Crystal; Symmetry; System; Method; Remark; Result; measured
tetragonal CaMg2Y3; P4/mmm; -; r2SCAN-L; -; DOS near EF (about ±0.2 eV) 1.251 states/eV per atom; -
CaMg3La2Pt4; C222; -; r2SCAN meta-GGA; -; average volume per atom 22.2 Å^3/atom; -
hexagonal CaPtAl; P-62m; -; GGA-PBEsol; -; average volume per atom 19.3 Å^3/atom; CaPtAl (Pnma): volume 19.82 Å³/atom (293 K, diffraction)
tetragonal WMo9; P4/mmm; (101) surface plane, slab thickness = 9.2 Å; r2SCAN meta-GGA; -; specific surface energy 3.46 J/m^2; -
monoclinic GaAl3InBP6; Cm; -; GGA-PBEsol; doubtful: the cell and its end members may not have kept one structure; mixing energy relative to GaAl4BP6 and GaIn4BP6 in the Cm structure 18.83 meV atom⁻¹; -
tetragonal CsAgBr2Cl; I4/mmm; neutral Cl vacancy (VCl), 30-site supercell, all Δμ = 0 relative to the elemental phases; optPBE-vdW; doubtful; E_form 1.12 eV; -
orthorhombic HgZn2SSe2; Imm2; (010) surface plane, slab thickness = 6.1 Å; r2SCAN meta-GGA; -; calculated band gap Eg 1.52 eV; -
CaCu2GaGe; Imm2; neutral Ge vacancy, 25-atom cell; r2SCAN meta-GGA; -; "avg. 1NN radial relaxation around the defect (+ outward, − inward) -0.143 Å; displacement d_max of the most displaced host atom 0.383 Å"; -